Calculated properties

[PBEsol] SnHfS4 [No. 74]: volume = 22.9 Å³/atom
[PW91] HgLiP [No. 160], substitutional Se on the P site, 25% Se-doped, under +3% (111) epitaxial strain: theoretical gap between filled and empty levels = 0.000 eV
[PBEsol] Sr4SSe3 [No. 166], (10-10) slab, 3.8 Å thick layer: mean distance to the nearest neighbour = 2.819 Å, distance between the film's outermost nuclei = 8.317 Å, shortest distance between two atoms = 2.757 Å
[PBEsol] Al2NP [No. 160], (11-20) slab, 5.2 Å thick layer: electron affinity = 4.44 eV
[HSE06@PBE] beta-Si3N4: theoretical widest gap near the Fermi level = 5.728 eV, theoretical gap between filled and empty levels = 5.728 eV; vs observed: Si3N4 (amorphous): band gap 5.0 eV (298 K)
[PBEsol] honeycomb IrNa2O3, substitutional Al on the Ir site, with 16.7% aluminum: lattice constant a = 5.412 Å, lattice constant b = 9.358 Å, lattice constant c = 5.586 Å, mean distance from the doped site to its 6 nearest neighbours = 1.969 Å, change in volume per atom = -1.663 %
[PBEsol] ZrHfO4 [No. 7], (010) slab, 15.7 Å thick layer: surface energy = 1.51 J/m2
[PBE] La2Sb [No. 139], (100) slab, 7.0 Å thick layer: mean distance to the nearest neighbour = 3.310 Å, distance between the film's outermost nuclei = 5.870 Å, shortest distance between two atoms = 3.265 Å
[PBE] NbWSi4 [Cmmm]: theoretical band gap = 0.00 eV
[PBEsol] Ga6Te2SeS3, sheet: highest zone-centre vibration of the computed cell = 326.1 cm⁻¹
[PBE0@PBE] ZrHfBa2O6 [No. 123]: theoretical widest gap near the Fermi level = 5.900 eV, theoretical gap between filled and empty levels = 5.900 eV
[r2SCAN+rVV10] Al2KRbF8 [No. 65]: theoretical widest gap near the Fermi level = 7.982 eV, theoretical gap between filled and empty levels = 7.982 eV
[r2SCAN] marcasite-type CrSb2 (remark: not the ground state): density of states within about 0.2 eV of the Fermi level = 0.248 states/eV per atom, spin polarisation near the Fermi level = -23.17 %, largest spin moment on one atom = 3.154 μB; vs observed: ordered moment 1.94 μB (marcasite, for Cr, neutron diffraction)
[r2SCAN+rVV10] Zr3NbC4 [R-3m]: density of states within about 0.4 eV of the Fermi level = 0.224 states/eV per atom
[r2SCAN] HfTi4CN4 [No. 160], substitutional Se on the N site (site 2 of 4), with 8.33% selenium: density of states within about 0.4 eV of the Fermi level = 0.390 states/eV per atom
[PBEsol+D3] Sb2Se3 [No. 62], isolated sheet, 1L: ionization energy = 5.04 eV; vs observed: Sb2Se3 (orthorhombic, Pbnm setting, Pnma): ionisation energy 5.13 eV ((100) face, XPS valence band edge and secondary electron cut-off)